LiOsF6 (R-3): theory against experiment

### Lattice constant c
| source | value | notes |
|---|---|---|
| HSE06 | 13.58 Å | calculated |
| r2SCAN | 13.58 Å | calculated |
| experiment | 13.611 Å | 299 K, synchrotron powder XRD |

### Lattice constant a
| source | value | notes |
|---|---|---|
| HSE06 | 5.352 Å | calculated |
| r2SCAN | 5.053 Å | calculated |
| experiment | 5.106 Å | 299 K, synchrotron powder XRD |